* BaSrIn4O8 in P1: MACE-MPA-0 (machine-learned potential) (remark: without LO-TO splitting) maximum zone-center phonon frequency (no LO-TO splitting) 570 cm-1
* ordered BaHf0.5Zr0.5F6 in C222, no. 21, biaxial ε_∥ = +0.5%, (100) plane: HSE06 V/N 15.1 Å³ per atom
* HfPdNiGa intermetallic in F-43m, no. 216: rSCAN theoretical VBM–CBM gap 0.00 eV
* VHf3S4Te4 in P3m1, no. 156: PBEsol+DMFT largest paramagnetic-state d-shell local moment at long times 1.498 μ_B, highest instantaneous on-site magnetic moment of the d electrons 2.359 μ_B, mass enhancement m*/m 2.379
* ordered AgTlS1.5Te0.25Se0.25 in P1, no. 1: r2SCAN a-axis lattice constant 7.312 Å, cell length b 7.355 Å, unit cell dimension c 8.532 Å, ρ 6.304 g/cm^3, ⟨d_NN⟩ 2.567 Å
* ordered ZrIrIn0.5Al0.5 in P-6m2, no. 187: LDA (remark: doubtful: it includes the strain energy of another functional's geometry) E_form -0.64 eV/atom
* Cu10AlCo intermetallic in P-62m, no. 189: optB86b-vdW+SOC magnetic moment per atom 0.11 Bohr magnetons per atom
* platinum boride (Pt2B) in Pnnm, no. 58: PET-OMat-S (machine-learned potential) E_form -0.26 eV/atom
* Cr4Cd2CAs in P-3m1, no. 164: HISS (remark: not the ground state; doubtful) electronic density of states near the Fermi level (within about 0.2 eV) 0.471 states/eV per atom
* NiGeO3 in R-3, no. 148, R-3 chemical order, 62% hetero-pairs: N12 (remark: not the ground state) magnetic moment per atom 0.40 Bohr magnetons per atom
* Ag2ZnSiO4 in I-4, no. 82: BEEF-vdW hole effective mass m_h* harmonically averaged over directions 2.332 m_0, optical transition energy (median) 7.710 eV
* Nb2RuAg3 intermetallic in P63/mmc, no. 194: mBEEF E_form 0.50 eV/atom
* CaRuCuSi2 in I-4m2: OFR2 E_form -0.51 eV/atom
* zirconium cobalt palladium germanide (Zr3CoPd2Ge3) in Amm2, no. 38: MACE-MPA-0 (machine-learned potential) G_Hill 73.77 GPa, VRH Young's modulus 190.3 GPa, isotropic Poisson ratio (VRH) 0.290, longitudinal sound velocity v_l (polycrystalline) 5.447 km/s, isotropic aggregate V_S 2.962 km/s, Debye temperature derived from elastic moduli 384.5 K
* α-trilithium nitride, +2% biaxial strain in (0001), no Poisson relaxation: LDA E_strained − E_unstrained 4.554 meV per atom, avg. in-plane stress (+ = tension) 3.229 GPa
* magnesium lead manganese telluride (MgPbMn2Te4) in R3m, no. 160: HSE06 (remark: not the ground state) theoretical VBM–CBM gap 1.42 eV
* platinum lead antimonide (Pt3PbSb2) in Cmcm, no. 63: HSE06 electronic density of states near the Fermi level (within about 0.4 eV) 0.394 states/eV per atom
* ruthenium hydride (RuH3) in Pm-3m, no. 221: MACE-MPA-0 (machine-learned potential) G_Hill 83.94 GPa, VRH Young's modulus 220.7 GPa, c11 438.2 GPa, c12 78.24 GPa, c44 47.53 GPa, isotropic Poisson ratio (VRH) 0.315
* Co2Au5Si in Pbam: PBEsol electronic density of states near the Fermi level (within about 0.4 eV) 0.705 states/eV per atom, spin polarisation near the Fermi level -47.99 %, maximum atom-resolved spin moment 0.969 μ_B
* In2GeTe4 in I-4m2, no. 119: r2SCAN+rVV10 (remark: doubtful: it includes the strain energy of another functional's geometry) E_form -0.17 eV/atom
* uranium digermanide in Cmmm, no. 65: HSEsol electronic density of states near the Fermi level (within about 0.2 eV) 0.456 states/eV per atom, spin polarisation near the Fermi level 5.18 %, maximum atom-resolved spin moment 1.780 μ_B [experiment: ordered moment = 1.5 μB (orthorhombic, single crystal, for U)]
* lanthanum nickel arsenide (LaNiAs2) in P4/nmm, no. 129, biaxial ε_∥ = +1%, (001) plane: HSE06 V/N 20.6 Å³ per atom
* praseodymium copper oxide (PrCuO3) in R-3c, no. 167, +3.38% [11-20]/[0001] shear strain: HSE06 (remark: doubtful) magnetic moment per atom 0.40 Bohr magnetons per atom
* chromium zirconium niobium nitride (CrZrNbN3) in I4mm, no. 107: SevenNet-0 (machine-learned potential) E_form -0.99 eV/atom